First-principles data

PET-OMAD-S (machine-learned potential) predicts that Tl2PbSe3 (C2/m) has a G_Hill of 10.32 GPa, a polycrystalline Young's modulus (Hill) of 28.81 GPa, a Poisson's ratio (Hill) of 0.396, a vL (polycrystal) of 2.617 km/s, a vt (polycrystal) of 1.087 km/s and a Debye temperature from elastic wave velocities of 122.0 K.
HSE gives CdHgZn2S4 (Ama2) an energy relative to the ordered I-4 structure of 12.74 meV per atom.
PET-OMat-S (machine-learned potential) predicts that Cu4Ti3 (No. 139) (-0.75% uniaxial deformation along [110]) has a total energy per atom referenced to zero strain of 0.532 meV per atom and a tension-positive uniaxial stress of -1.557 GPa.
mTASK gives ordered YIn0.5Al0.5N2 (No. 12) (remark: doubtful) an electron effective mass of 0.47 m_0.
DD-PBE0 predicts that LaFBr2 (P63/mmc) (on the lattice of LaFI2) has a theoretical band gap of 6.65 eV.
HSE predicts that VLi3O4 (No. 121) has an atomic volume of 10.6 Å^3/atom. In experiments on VLi3O4 (Pmn21), the volume is 10.65 Å³/atom (diffraction).
SevenNet-l3i5 (machine-learned potential) predicts that HfMoNiGa5 (Pmm2) has an atomic volume of 15.5 Å^3/atom.
SevenNet-0 (machine-learned potential) predicts that hexagonal PdTe (+2.25% [1-100]/[0001] shear strain) has a total energy per atom referenced to zero strain of 0.377 meV per atom and a shearing stress (τ) of 0.236 GPa.
r²SCAN gives A15 SnNb3 an atomic volume of 18.7 Å^3/atom. As measured, it has a volume of 18.33 Å³/atom (diffraction).
HSE gives Fe2CrCSn (No. 123) (+2% isotropic strain within the (001) plane) an electronic density of states near the Fermi level (within about 0.2 eV) of 0.251 states/eV per atom, a spin polarization near EF of 8.09 % and a maximum spin magnetic moment on a single atom of 2.416 Bohr magnetons.
HSEsol gives Kr (No. 229) a theoretical band gap of 8.62 eV. Measurements on Kr (solid, Fm-3m) find a band gap of 11.6 eV (single crystal).
r²SCAN gives Sn4Cu3Ag9 (No. 6) (-4.5% isotropic strain within the (010) plane) an atomic volume of 17.1 Å^3/atom.
optB88-vdW predicts that Mg2HgSe2Te (Cm) (remark: doubtful: it includes the strain energy of another functional's geometry) has an E_form of -0.91 eV atom⁻¹.
r²SCAN gives TiO (No. 189) (-0.75% isotropic strain within the (0001) plane) a cell length a of 4.940 Å, a lattice constant c of 2.882 Å, a volumetric mass density of 5.223 g/cc, an average nearest-neighbour interatomic distance of 2.000 Å, a minimum distance from Ti to its nearest neighbors of 1.953 Å and a longest Ti–neighbour distance in the first coordination sphere of 2.092 Å. Experimentally, unstrained TiO (P-62m) has a = 4.994, c = 2.877 Å (single crystal, X-ray diffraction). Experimentally, unstrained TiO (cubic, Fm-3m) has a density of 4.95 g/cm³ (298 K).
rev-vdW-DF2 gives SrPbPBr (No. 160) (under uniaxial strain of +1.5% in the [1-100] direction, other dimensions fixed) a reciprocal of the direction-averaged inverse hole effective mass of 0.737 m_0, a total energy per atom referenced to zero strain of 1.192 meV per atom and a tension-positive uniaxial stress of 0.892 GPa.
optB86b-vdW gives ZrSO (No. 62) a reciprocal of the direction-averaged inverse hole effective mass of 0.790 m_0.
r²SCAN gives Sc2PSe (Pmmn) (on the lattice of Sc2AsSe) an average nearest-neighbour interatomic distance of 2.646 Å and a mean distance d_avg of the 6 nearest atoms from the P site of 2.658 Å.
revPBE0 gives PbNiH6 (No. 166) a theoretical band gap of 3.82 eV.
PET-OMat-S (machine-learned potential) gives MgCoNi2B (P4/mmm) a lowest optical phonon frequency at Γ (imaginary shown as negative) of 100.2 cm-1.
PET-OMat-S (machine-learned potential) gives Al2Cr3HfC2 (No. 156) a lowest optical phonon frequency at Γ (imaginary shown as negative) of 80.27 cm-1.
rMS-RPBEl predicts that In2Al2PAs3 (Cmmm) (remark: doubtful) has an extinction coefficient κ (λ = 589 nm) of 2.015.
optPBE-vdW predicts that Al6CoNiPt2 (No. 156) has an E_form of -0.76 eV atom⁻¹.
WC gives ordered In0.5Al0.5P0.5Sb0.5 (No. 156) (remark: doubtful: the gap is so narrow that the bands may be crossed or inverted) a theoretical Eg (direct) of 0.046 eV.
HSE gives In2SSe2 (No. 9) an electron effective mass of 0.17 m_0.